Calculated properties

compound & symmetry & system & experimental value & method & result \\
\hline
Rh2S3 & Pbcn, orthorhombic & - & volume 15.54 Å³/atom (diffraction) & RPBE & volume 16.3 Å³ per atom \\
szomolnokite (FeSO4·H2O) & C2/c & - & a = 7.086, b = 7.554, c = 7.78 Å (monoclinic kieserite type (alpha), single crystal, 293 K, C2/c setting, single-crystal XRD, on the paper's own axes) & vdW-DF-cx & lattice parameter along the a axis 6.921 Å; unit-cell edge length b 7.709 Å; c 7.565 Å; ∠(a, c) 116.02 deg \\
β-Ga2O3 & C2/m, monoclinic & - & volume 10.44 Å³/atom (273 K, diffraction) & SCAN & volume 10.5 Å³ per atom \\
Cs2HgCl4 & Pnma & - & volume 35.38 Å³/atom (diffraction) & B3LYP & volume 41.4 Å³ per atom \\
CaBi2 & Cmcm & - & - & optB86b-vdW & E_form -0.60 eV per atom \\
CsS2Sb & P2_1/c, monoclinic & - & - & HSE06+D3 & computed electronic band gap 2.66 eV \\
hematite (Fe2O3) & - & - & formation enthalpy -824.2 kJ/mol (α, 298 K) & revPBE+D3 & E_form -1.21 eV per atom \\
orthorhombic CaO6Ta2 & - & - & CaO6Ta2 (phase not stated): band gap 4.0 eV & r2SCANh & computed electronic band gap 4.96 eV \\
RhPb & P6/mmm & - & volume 20.61 Å³/atom (diffraction) & OFR2 & volume 20.6 Å³ per atom \\
spinel CuRh2S4 & - & - & - & revTPSS & E_form -0.37 eV per atom \\
K2S5Sn2 & C2/c, monoclinic & structure relaxed with r2SCAN+rVV10 & - & r2SCANh & computed lowest direct bandgap 2.70 eV \\
corundum-type O3Ti2 & R-3c, rhombohedral & - & shear modulus 94.5 GPa, Poisson's ratio 0.303 (α-Al2O3 type, 300 K, Hill average of single-crystal constants, ultrasonic pulse) & r²SCAN & polycrystalline shear modulus G 96.7 GPa; polycrystalline Young's modulus E 255 GPa; polycrystalline Poisson's ratio ν 0.316; elastic stiffness constant C11 357 GPa; elastic stiffness constant C12 159 GPa; elastic stiffness constant C13 183 GPa \\